## CuC$_{6}$N$_{2}$H$_{16}$Br$_{4}$ (P$\bar{1}$, triclinic)
r²SCAN+rVV10 results
mean atomic volume: 11.4 Å³ per atom
expt.: volume = 11.95 Å³/atom (293 K, diffraction)

## Ca$_{3}$Zn$_{2}$Ge$_{3}$ (Cmcm, orthorhombic)
r2SCAN results
mean atomic volume: 22.4 Å³ per atom

## Dy$_{3}$Cu$_{2}$Ga$_{3}$ (Cmcm, orthorhombic)
r2SCAN results
mean atomic volume: 19.8 Å³ per atom

## CaGeTe$_{2}$ (P4/mmm, tetragonal)
r²SCAN+rVV10 results
mean atomic volume: 29.4 Å³ per atom

## Sr$_{2}$P$_{4}$O$_{12}$·6H$_{2}$O (P$\bar{1}$, triclinic)
r²SCAN+rVV10 results
mean atomic volume: 10.2 Å³ per atom
expt.: volume = 10.60 Å³/atom (diffraction)

## Ce$_{3}$CoGe$_{3}$ (Imm2, orthorhombic)
r2SCAN results
mean atomic volume: 23.1 Å³ per atom

## Sn5Se6 (C2/m)
r²SCAN+rVV10 results
mean atomic volume: 27.0 Å³ per atom

## KSrPS4 (Pnma)
r²SCAN+rVV10 results
mean atomic volume: 25.8 Å³ per atom
expt.: volume = 26.11 Å³/atom (220 K, diffraction)

## Sb4SiSe8 (F-43m)
r²SCAN+rVV10 results
mean atomic volume: 28.8 Å³ per atom

## Ni$_{2}$O(SO$_{4}$) (I4$_{1}$/amd, tetragonal)
r²SCAN+U results
mean atomic volume: 10.9 Å³ per atom

## ZnMoN$_{2}$ (P6$_{3}$mc, hexagonal)
r2SCAN results
mean atomic volume: 10.5 Å³ per atom

## greenockite (CdS)
r²SCAN+rVV10 results
mean atomic volume: 25.0 Å³ per atom
expt.: volume = 25.12 Å³/atom (diffraction)

## LiClO4·3H2O (P63mc)
r²SCAN+rVV10 results
mean atomic volume: 8.7 Å³ per atom
expt.: volume = 9.38 Å³/atom (diffraction)

## MnIr5 (P2/m)
r2SCAN results
mean atomic volume: 14.1 Å³ per atom

## Li4Ca(BO3)2 (Pnnm)
HSE06 results
mean atomic volume: 9.9 Å³ per atom

## CsCl-type ThTe
r2SCAN results
mean atomic volume: 28.8 Å³ per atom
expt.: volume = 27.96 Å³/atom (diffraction)

## MnPtAl (P63/mmc)
r2SCAN results
mean atomic volume: 14.9 Å³ per atom

## CaMnSe$_{2}$ (R$\bar{3}$m, rhombohedral)
r2SCAN results
mean atomic volume: 23.0 Å³ per atom

## LiCrSnO$_{4}$ (Imma, orthorhombic)
HSE06 results
mean atomic volume: 11.2 Å³ per atom

## LiMgAs (P4/nmm, tetragonal)
r2SCAN results
mean atomic volume: 20.4 Å³ per atom

## La3Co (Pnma)
PBEsol results
mean atomic volume: 27.5 Å³ per atom

## Sb2Te2S (R-3m)
r²SCAN+rVV10 results
mean atomic volume: 30.1 Å³ per atom

## Sr$_{3}$MnTiO$_{7}$ (Cmcm, orthorhombic)
r2SCAN results
mean atomic volume: 12.4 Å³ per atom

## TiNi (I4/mmm, tetragonal)
r2SCAN results
mean atomic volume: 13.4 Å³ per atom
expt.: TiNi (P21/m): volume = 13.64 Å³/atom (diffraction)